First-principles data

With r2SCAN+rVV10, we obtain for RbTiI3 (Pnma, no. 62) a density of 4.50 g/cm³, an energy above competing phases of -5 meV/atom and a cohesive energy of 3.26 eV/atom.
With r2SCAN+rVV10, we obtain for Na2AuP (Cmcm, no. 63) a net magnetic moment of 0.0 μB per atom.
With r2SCAN+rVV10, we obtain for BiCuSe2 (P3m1, no. 156) a formation energy of -0.3 eV per atom. When BiCuSe2 (phase not stated) is measured, the formation enthalpy is -105.9 kJ/mol (298 K, EMF).
Calculations on LiTi2O2 (R-3m, no. 166) with r2SCAN yield a formation energy of -2.3 eV per atom.
Calculations on YSc3S6 (C2/m, no. 12) with r2SCAN yield a density of 3.04 g/cm³, an energy above competing phases of -10 meV/atom and a cohesive energy of 5.65 eV/atom.
Calculations on NaTiCl5 (P1, no. 1) (ISPIN = 1) with r2SCAN+U yield a volume of 31 Å³ per atom.
With r2SCAN, we obtain for CeNi4Sn (F-43m, no. 216) a formation energy of -0.3 eV per atom.
Calculations on MgThSe3 (Pnma) with r2SCAN+rVV10 yield a net magnetic moment of 0.0 μB per atom.
With r2SCAN, we obtain for NaGa2H7 (C2) a volume of 14 Å³ per atom.
Calculations on PtAg3 (R-3m) with r2SCAN+rVV10 yield a net magnetic moment of 0.0 μB per atom.
Calculations on Zn(OH)2 (Cmc21, no. 36) with r2SCAN+rVV10 yield a volume of 9 Å³ per atom. In experiments on Zn(OH)2 (P212121), the volume is 10.69 Å³/atom (diffraction).
Calculations on CoO(OH) (P63mc) with r2SCAN+rVV10 yield a computed band gap of 1.7 eV.
With r2SCAN, we obtain for CaCdHf2O6 (Pmn21, no. 31) a net magnetic moment of 0.0 μB per atom.
With r2SCAN, we obtain for CuPa2O6 (Immm, no. 71) a largest atomic moment of 0.65 μB, a magnetisation of 0.00 T and a lead of parallel spins over the best other order of -1 meV per magnetic atom.
Calculations on Ca2NI (R-3m, no. 166) with diffusion Monte Carlo on cohesion (with LDA's fixed nodes, against r2SCAN+rVV10) yield a correction by diffusion Monte Carlo to the cohesive energy of -0.29 eV per atom.
With PBE, we obtain for Ac2Pt2Sn (P4/mbm, no. 127) a computed band gap of 0.0 eV.